DFT results

Formula, Symmetry, Case, Functional, Remark, Result, experiment
"InGaZnO4 (amorphous, quench rate = 270 K/ps)", -, "O atom (neighbours Zn at 1.93 Å (which has 4 O), Zn at 1.99 Å (5 O), Zn at 2.03 Å (6 O), In at 2.09 Å (5 O)), no defects, quench #7", HSE06 ΔSCF on r2SCAN geometries, not checked against measurements; a learned potential made the glass, core-level O 1s binding-energy shift (relative to its element's mean in the defect-free film) -0.12 eV, -
gaseous GeH2(SMe2), -, name: (dimethyl sulfide)dihydridogermanium, B2GP-PLYP-D3(BJ)//ωB97X-D3(BJ), not checked against measurements, vertical ionization energy 7.82 eV; adiabatic ionization energy 7.14 eV; adiabatic electron affinity (the anion is in loosely held pieces) 0.28 eV; anion vertical detachment energy (the anion is in loosely held pieces) 1.31 eV, -
"one yttrium atom on an unsupported, defect-free monolayer of GaS", -, "adsorbed state, 64-atom supercell of the sheet", HSE06+rVV10 on r2SCAN+rVV10 geometries, -, highest filled level relative to the vacuum (on the atom's side) -4.24 eV; lowest empty level relative to the vacuum (on the atom's side) -3.20 eV, -
H_O (one H on an O site) in amorphous In-Ga-Zn oxide with In:Ga:Zn = 1:1:2, -, mean across sites, HSE06 (relaxed in HSE06), "a learned potential made the glass; not checked against measurements; the RPA puts such levels lower in energy; some of its traps are shallow in r2SCAN, and may ionise in a larger cell", "transition level below conduction band (+1/-1) -0.52 eV; transition level below conduction band (+1/-1, after any downhill hop at each charge) -0.67 eV", -
wurtzite AlN with Y on 25% of the cation sites, -, "stress-free, one quasi-random Al36Y12N48 cell, uniform polarization reversal through the layered hexagonal structure", LDA, not checked against measurements, "switching barrier 190.7 meV per formula unit; energy of the reversed state relative to the start, with the dopants left in place 10.1 meV per formula unit", -
clean (0001) face of Al2O3 in the alpha phase, -, "surface Al atom (bonded to 3 O, and to P of the adsorbate; 0.3 Å above the adsorbate-free surface's top heavy atom) beside intact adsorbed PH3, adsorption density 0.73 nm⁻²", r2SCAN on r2SCAN+rVV10 geometries, -, "Bader charge of Al (ground state) 2.44 e; Bader charge of Al (with the core hole, counting its charge) 2.82 e", -
gas-phase reaction TiCl4(NMe3) → TiCl4 + NMe3, -, -, PBE0-D3(BJ), not checked against measurements, bond dissociation enthalpy at 298 K 66.0 kJ/mol; reaction entropy at 298 K and 1 bar 173 J/(mol K), -
one Pt atom on free-standing monolayer 1H-MoS2 with one Mo vacancy, -, -, RPBE on r2SCAN+rVV10 geometries, not checked against measurements; leaving the opening costs more, barrier to pass through the sheet from its deepest site 0.59 eV, -
one titanium atom on an unsupported 1H-phase MoSe2 monolayer with one selenium vacancy on the upper side, -, adsorbed from above, r2SCAN+rVV10, this method missed its lab check, height above the sheet's mid-plane 1.83 Å, -
gas-phase dissociative ionization e⁻ + ZnH(OtBu) → ZnH⁺ + OtBu + 2 e⁻, -, -, B2GP-PLYP-D3(BJ)//ωB97X-D3(BJ), not checked against measurements, thermochemical threshold energy at 0 K 11.77 eV, -
NbPS, Immm, axes a < b < c, r2SCAN, -, lattice constant a 3.489 Å; lattice constant b 4.715 Å; lattice constant c 11.920 Å, "a = 3.438, b = 4.725, c = 11.88 Å (diffraction, on the paper's own axes)"
gaseous Ru(SiCl3)Cp(CO)2, -, -, ωB97X-D3(BJ), -, dipole moment 6.01 D, -
"pair of bare Mo(110) and, as its reference, amorphous HfO2 with 6.7 OH/nm²", -, "initial uptake of MoO2Cl2 after the inhibitor 3-hexyne (100 Pa; a full layer wherever it stays), p_precursor = 10 Pa", transition-state theory on optB88-vdW//r2SCAN+rVV10 (no better than guessing on published processes), "r2SCAN+rVV10 missed its lab check on sticking probabilities; first steps on ideal surfaces, not a film's selectivity; one patch of a glass that a learned potential made; this approach missed its lab check on selectivity; uptake on Mo(110) is rough", log10 of the uptake rate on Mo(110) over that on HfO2 (250 °C) -5.3; log10 of the uptake rate on Mo(110) over that on HfO2 (400 °C) -5.2; log10 of the uptake rate on Mo(110) over that on HfO2 (550 °C) -5.2, -
Si–O bond cleavage by aqueous HF2⁻ in the low-k organosilicate cluster model Si(CH3)2(OH)-OSi(OH)3, -, "direct reaction in 1 M etchant without forming an adduct, 3 extra explicit solvent waters", LC-ωPBE-D3(BJ)/SMD//B3LYP-D4, this method missed its lab check; the change with temperature is unreliable; a lower path may exist, "log10 of the Eyring rate per bond in s⁻¹ (80 °C, 1 mol/L of etchant) -1.7", -
"Mg–Cs pair (neutral atoms, isolated)", -, "lowest state found, head-on (180° c.m. scattering), c.m. energies", scalar-relativistic MP2, not checked against measurements, distance of closest approach (at 1 eV) 2.905 Å; distance of closest approach (at 3 eV) 2.367 Å; distance of closest approach (at 10 eV) 1.833 Å; distance of closest approach (at 30 eV) 1.452 Å; distance of closest approach (at 100 eV) 1.065 Å; distance of closest approach (at 300 eV) 0.790 Å, -
ditungsten carbide, P-31m, "H_i center, another low-lying interstitial site, hydrogen adjacent to 6 tungsten and 2 carbon atoms, 2.10 Å from the nearest tungsten position in the perfect crystal", r2SCAN, -, Bader charge of H -0.44 e; Bader volume of H 3.6 Å³, -